First-principles data

| Compound | Symmetry | System | Method | Remark | Calculated band gap [eV] | lab value |
|---|---|---|---|---|---|---|
| Tb₂Mg | I4/mmm, no. 139 | - | r²SCAN+rVV10 | 4f levels left out | 0.00 | - |
| Mg4ScAl3Cr4S16 | P2/m | - | hybrid DFT (HSE06) | - | 2.73 | - |
| KCd₂Zn₂P₃ | R3̄m, no. 166 | - | hybrid DFT (HSE06) | - | 1.08 | - |
| AgZnGaS₃ | I4̄2d, no. 122 | - | DD-RSH-CAM with spin-orbit coupling | - | 3.00 | - |
| Mg2Cd3TeS4 | I-4m2 | - | DD-RSH-CAM with spin-orbit coupling | - | 2.19 | - |
| CuTi16Sn3O40 | P1 | - | hybrid DFT (HSE06) | - | 0.00 | - |
| Ag₂CdGeS₄ | Pna2₁, no. 33 | - | hybrid DFT (HSE06) | - | 2.04 | band gap 2.32 eV (orthorhombic, Pna2_1) |
| Sc₆Te₂Se | C2/m, no. 12 | - | hybrid DFT (HSE06) | - | 0.00 | - |
| chalcopyrite-type BeSiP₂ | - | - | hybrid DFT (HSE06) | - | 1.85 | - |
| Ge2As2Se5 | P-3m1 | start: r²SCAN | GW (G0W0@r²SCAN) | - | 0.63 | - |
| RbV₃O₈ | P2₁/m, no. 11 | - | DFT (r2SCAN) | - | 2.31 | - |
| Au₃InBi₂ | R3̄m, no. 166 | - | r²SCAN+rVV10 | - | 0.00 | - |
| TlZnAsO₄ | P2₁, no. 4 | - | hybrid DFT (HSE06) | - | 4.50 | - |
| Y₆Bi₁₇PdO₃₆ | P1, no. 1 | - | DFT (r2SCAN) | - | 0.87 | - |
| K₂MgZnF₆ | P4/mmm, no. 123 | - | hybrid DFT (HSE06) | - | 7.65 | - |
| Mg₁₆S₁₅Br | I4̄3m, no. 217 | - | r²SCANh | - | 0.00 | - |
| BaSn3O4 | R-3m | - | hybrid DFT (HSE06) | - | 1.66 | - |
| CuIn5S8 | F-43m | - | DD-r²SCANH with spin-orbit coupling | - | 1.22 | CuIn5S8 (alloy, Fd-3m): band gap 1.5 eV (optical gap) |
| Mg₂CdTe₃ | Cc, no. 9 | - | hybrid DFT (HSE06) | - | 2.64 | - |
| KLiTiO₃ | Cmcm, no. 63 | - | TASK | - | 4.45 | - |
| Ag₄Cu₈Sb₄SiTe₁₆ | P1, no. 1 | spin polarization neglected | r²SCAN+rVV10 | - | 0.00 | - |
| La₇Cu₁₆FeO₃₂ | C2, no. 5 | - | r²SCANh | - | 1.16 | - |
| Ba₃(BO₃)P | P6₃/mmc, no. 194 | - | hybrid DFT (HSE06) | - | 2.27 | - |
| MgMn₄O₈ | P1̄, no. 2 | - | hybrid DFT (HSE06) | - | 2.58 | - |
| BaZn(CO3)2 | R-3 | - | hybrid DFT (HSE06) | - | 5.86 | - |
| Ca₂LaGeN | P4/mmm, no. 123 | - | hybrid DFT (HSE06) | - | 0.00 | - |
| In27AsP26 | F-43m | - | an optimally tuned hybrid with spin-orbit coupling | - | 1.44 | - |
| Fe4Ni15Sn | P4/m | - | DFT (r2SCAN) | - | 0.00 | - |
| Bi₃HfGe₆O₁₈ | P1, no. 1 | - | hybrid DFT (HSE06) | - | 1.83 | - |
| Hg₄TeSeS₂ | I4̄2m, no. 121 | - | HSEsol | - | 0.00 | - |
| BaZnBe₂O₄ | P6̄2c, no. 190 | - | hybrid DFT (HSE06) | - | 4.38 | - |
| Tb₁₈RuOs₃₅Si₃₆ | C2, no. 5 | - | DFT (r2SCAN) | 4f levels left out | 0.00 | - |